Simulation summary

Task: estimate the r2SCAN meta-GGA result for a (010) slab of monoclinic ZrTiS$_{4}$ in P2$_{1}$/m (5.5 Å film) (remark: doubtful: it includes the strain energy of another functional's geometry).
Answer: γ$_{surf}$ 0.75 J/m²

Q: What does GGA-PBEsol give for Ba2ZrSnO6 in Fm-3m?
A: The calculated density is 6.726 g/cc, the mean NN distance is 2.246 Å, the unit cell dimension a is 8.307 Å, the Zr–neighbour distance averaged over the 6 closest atoms is 2.082 Å and the Sn–neighbour distance averaged over the 6 closest atoms is 2.071 Å.

Task: estimate the r2SCAN meta-GGA result for Ga$_\text{Si}$ (site 2 of 3) in trigonal PbSiC$_{2}$ in P3m1 (1 in 9).
Answer: unit cell dimension a 3.400 Å, lattice parameter c 17.06 Å, average bond length at the dopant site (4 nearest neighbors) 2.122 Å and change in average atomic volume 0.803 %

Task: estimate the SevenNet-0+D3(BJ) (machine-learned potential) result for V$_\text{O}^{×}$ (site 1 of 2) in monoclinic Hg$_{2}$SO$_{4}$ (dimercury sulfate) in P2/c (28-atom cell, from the pure elements).
Answer: defect formation enthalpy ΔH$_{f}$ 2.22 eV

Task: estimate the SevenNet-0 (machine-learned potential) result for monoclinic TaW$_{6}$ in C2/m (remark: without LO-TO splitting).
Answer: highest-frequency Γ mode without LO–TO splitting 158 cm-1

Task: estimate the GGA-PBEsol result for a (110) slab of α-tungsten monoboride in I4$_{1}$/amd (6.6 Å film).
Answer: work function φ 4.71 eV

Task: estimate the HSE06@PBE result for a sheet of SnHfO3 in R-3 (1 layer).
Answer: conduction band minimum below the vacuum level 1.54 eV

Q: What does HSE06@PBE give for a (10-10) slab of wurtzite beryllium monoxide in P6$_{3}$mc (14.0 Å film)?
A: The theoretical direct gap E$_{g}$,dir is 7.422 eV.
In the lab, bulk BeO (P63mc) shows a band gap of 10.6 eV.

Q: What does DFT-LDA give for Zr$_\text{Ta}^{×}$ in tetragonal ZrTaC$_{2}$ in P4/mmm (32-atom cell)?
A: The density of states within about 0.4 eV of the Fermi energy is 0.258 states/eV per atom.

Q: What does r2SCAN meta-GGA give for a (11-20) slab of rhombohedral AlBN$_{2}$ in R3m (7.1 Å film)?
A: The conduction band minimum below the vacuum level is 2.42 eV.

Task: estimate the revPBE result for fcc metallic silver.
Answer: mean atomic volume 18.5 Å³/atom
Measurements on Ag (Fm-3m) find a volume of 17.06 Å³/atom (diffraction).

Q: What does PBE+D3(BJ) give for a 2D form of AlCl3 in C2/m (1-layer-thick film)?
A: The IP is 7.90 eV.

Task: estimate the PBE+D3(BJ) result for rhombohedral InGaSe$_{2}$ in R3m.
Answer: CBM effective mass 0.07 m_e

Q: What does GGA-PBE give for a (001) film of Te (about 10 Å thick)?
A: The theoretical VBM–CBM gap is 0.00 eV.

Q: What does r2SCAN meta-GGA give for a (100)-oriented film of Nb$_{2}$Mo$_{3}$ (about 13 Å thick ({211} on the underlying cubic axes))?
A: The work function φ is 4.00 eV.

Task: estimate the PET-OMat-S (machine-learned potential) result for Ru$_\text{Ni}$ in cubic Co$_{3}$NiSi$_{8}$ in Pm-3m (1 in 4).
Answer: substitutional energy 0.79 eV